First-principles data

Q: What does r²SCAN give for monoclinic BeZnSi₂N₄ (Pc, #7)?
A: The compression modulus is 221 GPa.

Q: What does r2SCAN+rVV10 give for orthorhombic MgLi₂Cl₄ (Imma, #74)?
A: The compression modulus is 34 GPa.

Task: estimate the r2SCAN+U result for ZnNi2O4 (I41/a).
Answer: compression modulus 190 GPa

Task: estimate the r²SCAN result for montroydite (HgO) (Pnma).
Answer: compression modulus 41 GPa
In the lab, it shows a bulk modulus of 44 GPa (powder, high-pressure X-ray diffraction).

Q: What does r²SCAN give for inverse perovskite lithium barium fluoride?
A: The compression modulus is 80 GPa.
In the lab, it shows a bulk modulus of 74.24 GPa (cubic, 293 K, adiabatic, from single-crystal elastic constants, ultrasonic pulse).

Q: What does r²SCAN give for orthorhombic FeV₁₂Si₃ (Pmmm, #47)?
A: The compression modulus is 197 GPa.

Q: What does r²SCAN give for tetragonal Pd₃Mn₂ (I4/mmm, #139)?
A: The compression modulus is 148 GPa.

Task: estimate the r²SCAN result for Hf3TaGa2 (Fmm2).
Answer: compression modulus 144 GPa